hafnium titanate (space group Pc, #7) was studied in r²SCAN (remark: doubtful: it includes the strain energy of another functional's geometry), where its formation energy equals -3.62 eV per atom. Measurements on HfTiO4 (orthorhombic alpha-PbO2 type, disordered, Pbcn) find a formation enthalpy of -2034 kJ/mol (powder, 298 K, oxide-melt solution calorimetry with tabulated oxide enthalpies).